With DFT-HSE06, we obtain for Y2ScInN4 [Cmmm] (at 2.5 GPa) a calculated smallest direct gap of 1.913 eV.
With DD-PBE0+SOC, we obtain for CaCd₂Ga₂N₄ [Cm] a calculated smallest direct gap of 1.010 eV.
Calculations on HgMg₄S₅ [R3m] with DD-RSH-CAM yield a calculated smallest direct gap of 3.097 eV.
With QSGW, we obtain for B3 OZn (+2.4% uniaxial strain along [001], other dimensions held) a calculated smallest direct gap of 3.752 eV. In the lab, unstrained OZn (zinc blende, F-43m) shows a band gap of 3.27 eV.
With HSE03, we obtain for CaSe₃Sn₂ [P3̄m1] a calculated smallest direct gap of 0.517 eV.
Calculations on In₂O₅Sr₂ [I4̄2m] (on the lattice of Ba2In2O5) with GW (G0W0@r2SCAN) yield a calculated smallest direct gap of 2.924 eV.
Calculations on HgPb₂S₃ [C2/m] with DFT-r2SCAN yield a calculated smallest direct gap of 1.259 eV.
With WC, we obtain for YTlSe2 [P63/mmc] a calculated smallest direct gap of 1.991 eV.
Calculations on GaInO₄Zn [R3m] (-4.5% uniaxial strain along [11-20]) with LC-ωPBE yield a calculated smallest direct gap of 8.390 eV, a strain energy of 14.83 meV/atom and a uniaxial stress (tension positive) of -9.357 GPa. Experiment gives unstrained GaInO4Zn (R-3m) a band gap of 3.27 eV (powder, optical gap).
Calculations on Cd₃S₂Te₂Zn [P3m1] (at 1.5 GPa) with DFT-PBEsol (remark: doubtful: the gap is so narrow that the bands may be crossed or inverted) yield a calculated smallest direct gap of 0.080 eV.
With SCAN0, we obtain for CuGa3As2Se2 [P-4m2] (at 1.5 GPa) a calculated smallest direct gap of 1.979 eV.
With DD-RSH-CAM, we obtain for AgKS₂Zn [P2/c] a calculated smallest direct gap of 3.497 eV.